Simulation summary

r2SCAN+rVV10 gives Cu2Ta2Se5 [Cmcm] a V/N of 19.8 A^3/atom. r²SCAN predicts that TaNa7O6 [R3, rhombohedral] has a V/N of 12.9 A^3/atom. r²SCAN gives Zr5CaC3 [P2_1/m, monoclinic] a V/N of 18.9 A^3/atom. r2SCAN+rVV10 predicts that ZrSbAs [Cmcm, orthorhombic] has a V/N of 20.9 A^3/atom. r²SCAN predicts that Ti6ThN2 [P2_12_12, orthorhombic] has a V/N of 15.7 A^3/atom. r2SCAN+D4 gives zinc monoantimonide [R-3m, rhombohedral] a V/N of 27.6 A^3/atom. Measurements on ZnSb (Pbca) find a volume of 24.41 Å³/atom (diffraction). r²SCAN predicts that Tc4TaScBa6O18 [P6_3mc, hexagonal] has a V/N of 13.6 A^3/atom. r²SCAN predicts that Fe3Mn4Mo [R-3m, rhombohedral] has a V/N of 13.5 A^3/atom.